{"compound": "MnCoAl5", "space_group": "P4/mmm", "method": "r2SCAN meta-GGA", "elongation of the equilibrium crystal shape": 1, "Wulff shape flatness": 1.11, "fractional area of the dominant set of symmetry-equivalent faces on the Wulff polyhedron [%]": 41, "average surface energy of the equilibrium crystal shape [J m-2]": 1.45, "E_form (5 nm NP) [eV/atom]": -0.109, "Wulff crystal sphericity": 0.96}
{"compound": "Ti2VIn", "space_group": "Cmcm", "system": "(1 1 0) facet, slab: large", "method": "BEEF-vdW, on RPBE's structures", "E_ads(H) from BEEF-vdW [eV]": -0.94}
{"compound": "Fe5Si2B", "space_group": "I4/mcm", "method": "r2SCAN meta-GGA", "heat of formation [eV/atom]": -0.22}
{"compound": "Fe5Co", "space_group": "Cmmm", "method": "r2SCAN meta-GGA", "calculated density [g/cm^3]": 8.10, "formation energy with respect to competing phases [meV atom⁻¹]": 5, "E_coh per atom [eV/atom]": 4.76, "N(EF) [per eV per atom]": 0.54}
{"compound": "GaAl3O6", "space_group": "R-3", "system": "interstitial Zn", "method": "r2SCAN, against HSE06's band edges", "acceptor transition level relative to the valence band maximum [eV]": 6.26, "depth ΔE of the deepest defect level from the closer of Ec and Ev [eV]": 1.33}
{"compound": "Ca4Bi2O9", "space_group": "P-3c1", "method": "HSE06 hybrid DFT", "heat of formation [eV/atom]": -2.05}
{"compound": "ordered Mg0.5625Cd0.4375O", "space_group": "P-1", "system": "nonmagnetic calculation", "method": "r2SCANh", "computed bandgap energy [eV]": 3.13}
{"compound": "1T-VSe2", "method": "r2SCAN+rVV10", "monolayer ionization potential [eV]": 5.32, "vacuum-level shift from one side of a freestanding layer to the other [eV]": 0.00, "computed band gap increase from bulk to freestanding monolayer [eV]": 0.00, "net sheet magnetisation of a free-standing layer [μB per nm²]": 10.7, "energy of exfoliation [meV/Å²]": 22.9}
{"compound": "tetragonal AgInSe2", "method": "r2SCAN meta-GGA", "volume [Å³ per atom]": 28.1, "lab value": "volume = 27.27 Å³/atom (diffraction)"}
{"compound": "ThTaC2", "space_group": "Pnma", "system": "(1 1 1) facet", "method": "r2SCAN meta-GGA", "surface energy [J m-2]": 2.10}
{"compound": "YInS3", "space_group": "Pnma", "system": "v(In)^{×} center", "method": "r2SCAN meta-GGA", "change in net spin moment caused by a single vacancy [μ_B]": 0.99}
{"compound": "ordered AgGaSe1.5S0.5", "space_group": "C2", "method": "HSE06 hybrid DFT", "computed bandgap energy [eV]": 1.76}
{"compound": "tetragonal SiS2", "space_group": "I-42d", "system": "B(Si) center", "method": "r2SCAN, against HSE06's band edges", "donor CTL below the CB minimum [eV]": 3.26}
{"compound": "Mg2Ag5Ga3", "space_group": "P4/mmm", "system": "(1 0 5) facet", "method": "r2SCAN meta-GGA", "work function Φ [eV]": 4.30}
{"compound": "Ca2Bi2Se5", "space_group": "P-3m1", "method": "HSE06 hybrid DFT", "computed direct gap Eg^dir [eV]": 1.44, "computed band gap with SOC [eV]": 0.70}
{"compound": "chalcopyrite BeGeP2", "method": "r2SCAN+rVV10", "calculated density [g/cm^3]": 3.43, "formation energy with respect to competing phases [meV atom⁻¹]": -40, "E_coh per atom [eV/atom]": 4.11}
{"compound": "OsTe2", "space_group": "Pnnm", "system": "interstitial H", "method": "the study of a defect in HSE06 (with r2SCAN's lattice and size correction)", "EC − ED (HSE06) [eV]": 0.08, "HSE06 defect acceptor level above the VBM [eV]": 1.13, "HSE06-calculated depth ΔE of the deepest defect level from the closer of Ec and Ev [eV]": 0.08, "E_f(H_i⁺, EF = E_VBM) from HSE06 referenced to H2(g) [eV]": 0.87}
{"compound": "ordered Mg0.5Hg0.5Te", "space_group": "R3m", "system": "Rb(Mg) center", "method": "the study of a defect (r2SCAN+rVV10, along one configuration coordinate)", "defect emission linewidth (FWHM) at T = 300 K [eV]": 0.31, "Huang–Rhys parameter S of the defect center": 17.0}
{"compound": "FeCo3Ni3", "space_group": "R3", "system": "(11-20) facet", "method": "r2SCAN meta-GGA", "surface energy [J m-2]": 2.62}
{"compound": "Ru5Si3", "space_group": "Pbam", "system": "isolated Os solute atom", "method": "r2SCAN meta-GGA", "Si-site substitutional solution enthalpy of Os [eV]": -0.05, "E_sol(Os_Si) at the solubility limit [eV]": -0.01, "misfit volume of substitutional osmium on the silicon sublattice [Å³]": 3.9}
{"compound": "Nb2MoO8", "space_group": "P1", "system": "(0 1 0) facet", "method": "r2SCAN meta-GGA", "surface energy [J m-2]": 0.58}
{"compound": "Y2CuGe", "space_group": "Amm2", "method": "r2SCAN+rVV10", "volume [Å³ per atom]": 22.3}
{"compound": "SrYGa3O7", "space_group": "Cmm2", "method": "r2SCAN meta-GGA", "heat of formation [eV/atom]": -2.66}
{"compound": "benitoite-type BaTiSi3O9", "method": "r2SCAN meta-GGA", "self-trapped hole (STH) level above Ev [eV]": 2.03, "self-trapping energy EST of a hole [eV]": 0.732}